PET-OMAD-S (machine-learned potential) run on Ta4BC (P4/mcc) finished: Hill-averaged shear modulus G_H = 142.8 GPa, Hill-averaged Young's modulus = 361.5 GPa, highest Γ-point phonon frequency of the simulation cell = 587.5 cm⁻¹, total-energy difference E − E(ordered I422) = -15.21 meV per atom, VRH Poisson's ratio = 0.265, longitudinal sound velocity v_l (polycrystalline) = 5.310 km s⁻¹
MACE-MPA-0 (machine-learned potential) run on FeIrNi2 (Pmm2) finished: Hill-averaged shear modulus G_H = 113.2 GPa, Hill-averaged Young's modulus = 292.0 GPa
PET-OMat-S (machine-learned potential) run on VLaN₂ (P4/mmm, No. 123) (remark: not the ground state) finished: Hill-averaged shear modulus G_H = 71.45 GPa, Hill-averaged Young's modulus = 184.2 GPa, elastic modulus C11 = 205.5 GPa, elastic modulus C12 = 101.9 GPa, elastic modulus C13 = 106.8 GPa, elastic modulus C33 = 281.7 GPa
MACE-MPA-0 (machine-learned potential) run on ordered Ta₀.₅Nb₀.₅N (P3m1, No. 156) finished: Hill-averaged shear modulus G_H = 42.79 GPa, Hill-averaged Young's modulus = 120.8 GPa, elastic modulus C11 = 280.7 GPa, elastic modulus C12 = 198.7 GPa, elastic modulus C13 = 195.8 GPa, elastic modulus C33 = 301.9 GPa
GFN1-xTB (tight binding) run on B20 cobalt monosilicide (P2₁3, No. 198) finished: Hill-averaged shear modulus G_H = 73.78 GPa, Hill-averaged Young's modulus = 196.6 GPa, elastic modulus C11 = 318.6 GPa, elastic modulus C12 = 133.3 GPa, elastic modulus C44 = 63.34 GPa; vs lab value: C11 = 345.3 GPa (single crystal, 300 K), C12 = 131.3 GPa (single crystal, 300 K), C44 = 115.9 GPa (single crystal, 300 K)
rigid-ion Morse (force field) run on ZnO (P42/mnm) finished: Hill-averaged shear modulus G_H = 29.06 GPa, Hill-averaged Young's modulus = 81.44 GPa, elastic modulus C11 = 141.8 GPa, elastic modulus C12 = 121.4 GPa, elastic modulus C13 = 132.7 GPa, elastic modulus C33 = 236.0 GPa; vs lab value: ZnO (P63mc): shear modulus = 45.5 GPa (single crystal, 298 K), Young's modulus = 123.6 GPa (single crystal, 298 K)
GFN1-xTB (tight binding) run on alpha-elemental tin finished: Hill-averaged shear modulus G_H = 17.92 GPa, Hill-averaged Young's modulus = 48.81 GPa, elastic modulus C11 = 74.50 GPa, elastic modulus C12 = 50.93 GPa, elastic modulus C44 = 23.74 GPa, VRH Poisson's ratio = 0.362; vs lab value: C11 = 69 GPa (gray tin, 300 K), C12 = 29.3 GPa (gray tin, 300 K), C44 = 36.2 GPa (gray tin, 300 K); Sn (I41/amd): shear modulus = 18.4 GPa (cast), Young's modulus = 55 GPa (298 K), Poisson's ratio = 0.33 (293 K, annealed)
LDA run on SrCdO2 (R-3m), on the lattice of SrCaO2 (remark: doubtful) finished: Hill-averaged shear modulus G_H = 37.47 GPa, Hill-averaged Young's modulus = 101.0 GPa, VRH Poisson's ratio = 0.347, longitudinal sound velocity v_l (polycrystalline) = 4.946 km s⁻¹, S-wave velocity of the polycrystalline material = 2.393 km s⁻¹, θ_D from elastic constants = 326.7 K
SevenNet-0 (machine-learned potential) run on Co (Im-3m) (remark: doubtful: the cell is unstable against strain in DFT) finished: Hill-averaged shear modulus G_H = 40.53 GPa, Hill-averaged Young's modulus = 104.7 GPa, elastic modulus C11 = 86.08 GPa, elastic modulus C12 = 82.38 GPa, elastic modulus C44 = 126.3 GPa, VRH Poisson's ratio = 0.291; vs lab value: Co (P63/mmc): shear modulus = 77.47 GPa (polycrystal, averaged literature data, extrapolated to 0 K with empirical linear temperature law), Young's modulus = 211 GPa (in tension); Co (hexagonal, P63/mmc): Poisson's ratio = 0.31
MACE-MPA-0 (machine-learned potential) run on Al₄Au₃Ag₃La₂ (Amm2, No. 38) finished: Hill-averaged shear modulus G_H = 41.34 GPa, Hill-averaged Young's modulus = 107.2 GPa, VRH Poisson's ratio = 0.297, longitudinal sound velocity v_l (polycrystalline) = 4.014 km s⁻¹, S-wave velocity of the polycrystalline material = 2.157 km s⁻¹, θ_D from elastic constants = 263.1 K
PET-MAD-S 1.6 (machine-learned potential) run on PbGe₃ (P3m1, No. 156) finished: Hill-averaged shear modulus G_H = 25.81 GPa, Hill-averaged Young's modulus = 66.34 GPa, elastic modulus C11 = 87.04 GPa, elastic modulus C12 = 34.19 GPa, elastic modulus C13 = 30.21 GPa, elastic modulus C33 = 100.4 GPa
PBEsol run on ordered Mg₀.₇₅Zn₀.₂₅O (Pm3̄m, No. 221) finished: Hill-averaged shear modulus G_H = 110.1 GPa, Hill-averaged Young's modulus = 270.5 GPa, elastic modulus C11 = 283.8 GPa, elastic modulus C12 = 106.7 GPa, elastic modulus C44 = 127.4 GPa
SevenNet-0 (machine-learned potential) run on Zn₅Co₃Ru₂ (P6̄m2, No. 187) finished: Hill-averaged shear modulus G_H = 18.73 GPa, Hill-averaged Young's modulus = 53.13 GPa, elastic modulus C11 = 189.7 GPa, elastic modulus C12 = 147.9 GPa, elastic modulus C13 = 66.95 GPa, elastic modulus C33 = 116.1 GPa
MACE-MPA-0 (machine-learned potential) run on Ti₃SrO₆ (P4/mmm, No. 123) finished: Hill-averaged shear modulus G_H = 26.80 GPa, Hill-averaged Young's modulus = 76.56 GPa, elastic modulus C11 = 292.9 GPa, elastic modulus C12 = 147.7 GPa, elastic modulus C13 = 105.5 GPa, elastic modulus C33 = 303.6 GPa
LAK run on BN (F-43m) finished: Hill-averaged shear modulus G_H = 410.8 GPa, Hill-averaged Young's modulus = 908.9 GPa, elastic modulus C11 = 826.2 GPa, elastic modulus C12 = 164.1 GPa, elastic modulus C44 = 474.5 GPa; vs lab value: shear modulus = 405 GPa (cubic, polycrystal, 298 K), Young's modulus = 850 GPa (cubic, ceramic, 298 K), C11 = 820 GPa, C12 = 190 GPa (cubic, 298 K), C44 = 480 GPa (cubic)
MACE-MPA-0 (machine-learned potential) run on SnHfGe₂O₈ (I4̄, No. 82) finished: Hill-averaged shear modulus G_H = 71.77 GPa, Hill-averaged Young's modulus = 192.0 GPa, elastic modulus C11 = 388.8 GPa, elastic modulus C12 = 162.9 GPa, elastic modulus C13 = 122.1 GPa, elastic modulus C33 = 244.4 GPa
r2SCAN run on lutetium(III) oxide (P4̄m2, No. 115) finished: Hill-averaged shear modulus G_H = 49.07 GPa, Hill-averaged Young's modulus = 130.5 GPa, elastic modulus C11 = 212.0 GPa, elastic modulus C12 = 127.6 GPa, elastic modulus C13 = 57.96 GPa; vs lab value: Lu2O3 (Mn2O3 type, Ia-3): shear modulus = 69.31 GPa (polycrystal, 293 K, 96% dense, resonance); Lu2O3 (cubic, Ia-3): Young's modulus = 180 GPa
PET-OMat-S (machine-learned potential) run on Al₂Ga₂ScN₅ (C2/m, No. 12) finished: Hill-averaged shear modulus G_H = 133.7 GPa, Hill-averaged Young's modulus = 333.0 GPa, VRH Poisson's ratio = 0.245, longitudinal sound velocity v_l (polycrystalline) = 8.624 km s⁻¹, S-wave velocity of the polycrystalline material = 5.012 km s⁻¹, θ_D from elastic constants = 778.5 K
PET-OMat-S (machine-learned potential) run on RuNiAl2 (P4/mmm) finished: Hill-averaged shear modulus G_H = 97.16 GPa, Hill-averaged Young's modulus = 245.0 GPa, elastic modulus C11 = 267.1 GPa, elastic modulus C12 = 124.3 GPa, elastic modulus C13 = 113.9 GPa, elastic modulus C33 = 297.1 GPa
PET-OMat-S (machine-learned potential) run on ZrVTe8 (P422) finished: Hill-averaged shear modulus G_H = 20.21 GPa, Hill-averaged Young's modulus = 48.97 GPa, elastic modulus C11 = 71.89 GPa, elastic modulus C12 = 8.36 GPa, elastic modulus C13 = 10.71 GPa, elastic modulus C33 = 53.35 GPa
r2SCAN run on ferrous fluoride (P4₂/mnm, No. 136) finished: Hill-averaged shear modulus G_H = 34.74 GPa, Hill-averaged Young's modulus = 94.51 GPa, largest single-site spin moment (m_max) = 3.683 Bohr magnetons, VRH Poisson's ratio = 0.360, longitudinal sound velocity v_l (polycrystalline) = 6.057 km s⁻¹; vs lab value: ordered moment = 4.05 μB (rutile, powder, for Fe, neutron diffraction)
PET-OMat-S (machine-learned potential) run on Al₂GaIn₂As₅ (Imm2, No. 44) finished: Hill-averaged shear modulus G_H = 32.36 GPa, Hill-averaged Young's modulus = 81.72 GPa
PET-OMAD-S (machine-learned potential) run on HfSi₅Ge₅C (Cm, No. 8) finished: Hill-averaged shear modulus G_H = 35.63 GPa, Hill-averaged Young's modulus = 94.16 GPa, VRH Poisson's ratio = 0.322, longitudinal sound velocity v_l (polycrystalline) = 5.306 km s⁻¹, S-wave velocity of the polycrystalline material = 2.721 km s⁻¹, θ_D from elastic constants = 334.5 K
PBEsol run on FeSi-type RuSi (P213) finished: Hill-averaged shear modulus G_H = 110.6 GPa, Hill-averaged Young's modulus = 285.9 GPa, elastic modulus C11 = 329.2 GPa, elastic modulus C12 = 180.1 GPa, elastic modulus C44 = 144.1 GPa